Computed values

Hf<sub>2</sub>ZrGeO<sub>8</sub> in #115 | PBE | m<sub>e</sub>*: 0.36 m_e
NaCl-type barium telluride | rSCAN | ν<sub>H</sub>: 0.251 | longitudinal sound speed in the polycrystalline material: 3.304 km/s | aggregate shear-wave velocity V<sub>S</sub>: 1.906 km/s | θ<sub>D</sub> from elastic constants: 178.0 K
VTaNbO<sub>6</sub> in #12 | PBE (remark: doubtful: it includes the strain energy of another functional's geometry) | E<sub>form</sub>: -2.60 eV atom⁻¹
TaSbS<sub>5</sub> in #107 | PBE | volume per atom: 36.4 Å3/atom
SrLu<sub>2</sub>SnO<sub>6</sub> in #155 | MACE-MPA-0 (machine-learned potential) | E<sub>form</sub>: -2.84 eV atom⁻¹
hafnium tetrachloride in #13 | HSE06@PBE | calculated minimum direct band gap: 5.413 eV
lithium hexafluoroarsenate in #148 | PBEsol (remark: doubtful) | cell parameter a: 5.073 Å; vs experiment: a = 5.016, c = 13.028 Å (powder XRD)
2H-tin disulfide | LDA | calculated bandgap: 1.04 eV; vs experiment: band gap 2.22 eV (CdI2 type, single crystal, 300 K, indirect, allowed transitions, optical absorption)
YAg<sub>3</sub>B in #221 | PBEsol | volume per atom: 17.3 Å3/atom
Fe<sub>2</sub>PtPd in #65, pressure: 6 GPa | PET-OMat-S (machine-learned potential) | volume per atom: 12.7 Å3/atom
La<sub>4</sub>N<sub>2</sub>O<sub>3</sub> in #187, pressure: 1.5 GPa | PBE | volume per atom: 18.1 Å3/atom
rock-salt lanthanum monosulfide, pressure: 1.5 GPa | PBEsol | volume per atom: 24.0 Å3/atom; vs experiment: LaS (Fm-3m) at ambient pressure: volume 25.08 Å³/atom (diffraction)
CuMg4P3 in P-6m2, at 1 GPa | PBEsol | N(E) within ~0.2 eV of E<sub>F</sub>: 0.313 states/eV per atom
WMoN<sub>2</sub>Br<sub>2</sub> in #187, pressure: 10 GPa | LDA | N(E) within ~0.2 eV of E<sub>F</sub>: 0.600 states/eV per atom
NaLi2Sc3N3Cl3 in Cm, +1.2% biaxial strain in the (010) plane | AM05 | calculated bandgap: 3.45 eV
BN in P-6m2 | rev-vdW-DF2 | lowest optical phonon frequency at Γ (imaginary shown as negative): 48.80 cm⁻¹
CoAg in P3m1, no spin | PBEsol | cell parameter a: 2.669 Å | c-axis lattice parameter: 8.680 Å | crystal density: 10.35 g/cm³ | average nearest-neighbour interatomic distance: 2.491 Å
K6NbSbSe8 in R3 | r2SCAN | cell parameter a: 11.68 Å | c-axis lattice parameter: 13.24 Å | crystal density: 3.443 g/cm³ | average nearest-neighbour interatomic distance: 2.772 Å
Cd<sub>8</sub>SnSiGe<sub>2</sub> in #139 | r2SCAN | N(E) within ~0.4 eV of E<sub>F</sub>: 0.229 states/eV per atom
sodium bismuth sulfide in #166, +1.6% biaxial strain parallel to (0001), zero out-of-plane strain | PBEsol | m<sub>h</sub>* (harmonic average over directions): 0.788 m_e | strain-induced change in total energy: 3.991 meV/atom | direction-averaged in-plane stress σ<sub>ip</sub> (positive for tension): 1.792 GPa
spinel copper(II) gallate in #227 | PBEsol (remark: not the ground state) | largest atomic spin magnetic moment: 0.563 μB
MgTiCo6C2 in P4/mmm | r2SCAN | compression modulus: 236 GPa
tungsten diarsenide in #139 | r²SCAN+D3(BJ) | cell parameter a: 3.091 Å | c-axis lattice parameter: 11.39 Å | crystal density: 10.18 g/cm³ | average nearest-neighbour interatomic distance: 2.652 Å
Sc3SnC in Pm-3m | PBEsol+SOC | N(E) within ~0.2 eV of E<sub>F</sub>: 0.486 states/eV per atom